[WC] ZrNCl, free-standing 2D crystal, biaxial in-plane strain ε = +1.2% (remark: without LO-TO splitting): highest zone-center phonon frequency = 627 cm-1
[PBEsol] pyrochlore La2Ti2O7 (remark: without LO-TO splitting): highest zone-center phonon frequency = 709 cm-1
[LDA] 1T-NiTe2 in P-3m1, trigonal (remark: without LO-TO splitting): highest zone-center phonon frequency = 227 cm-1
[PBE] PbCdTe2 in R-3m (remark: without LO-TO splitting): highest zone-center phonon frequency = 106 cm-1
[MACE-MPA-0 (machine-learned potential)] Ba2SrTi3O9 in P-3m1, trigonal (remark: without LO-TO splitting): highest zone-center phonon frequency = 743 cm-1
[Stillinger-Weber (force field)] CdHgS2 in R3m, rhombohedral (remark: without LO-TO splitting): highest zone-center phonon frequency = 370 cm-1
[PBEsol] Zr6PtGa2 in P-62m, hexagonal (remark: without LO-TO splitting): highest zone-center phonon frequency = 217 cm-1
[r2SCAN] Cr2Tl in I4/mmm, tetragonal, uniaxially strained by +0.5% along [001] (remark: without LO-TO splitting): highest zone-center phonon frequency = 342 cm-1
[MACE-MPA-0+D3(BJ) (machine-learned potential)] In2PSb in P-4m2, on the lattice of In2PAs (remark: without LO-TO splitting): highest zone-center phonon frequency = 341 cm-1
[PET-MAD-S 1.6+D3(BJ) (machine-learned potential)] WS2 in P63/mmc, +1.2% biaxial strain in the (0001) plane (remark: without LO-TO splitting): highest zone-center phonon frequency = 428 cm-1; vs observed: WS2 (P63/mmc): highest zone-centre phonon = 438 cm⁻¹ (at 300 K, by infrared reflectance, on a pressed pellet)
[LDA] Tl2LiSbI6 in Fm-3m, cubic (remark: without LO-TO splitting): highest zone-center phonon frequency = 299 cm-1
[MACE-MPA-0 (machine-learned potential)] Fe9PtSn2 in Cmmm, orthorhombic (remark: without LO-TO splitting): highest zone-center phonon frequency = 225 cm-1
[PET-OMat-S (machine-learned potential)] PbTiO3 in P6_3/mmc, hexagonal, using the BaTiO3 cell parameters (remark: without LO-TO splitting): highest zone-center phonon frequency = 749 cm-1; vs observed: unstrained PbTiO3 (tetragonal, P4mm): highest zone-centre phonon = 794 cm⁻¹ (single crystal, A1(LO3) mode, Raman)
[LDA] BiSbTe3, free-standing 2D crystal (remark: without LO-TO splitting): highest zone-center phonon frequency = 172 cm-1
[r2SCAN] AlPO4 in I-4 (remark: without LO-TO splitting): highest zone-center phonon frequency = 1117 cm-1
[MACE-MPA-0 (machine-learned potential)] HfTaC2 in P2/m (remark: without LO-TO splitting): highest zone-center phonon frequency = 681 cm-1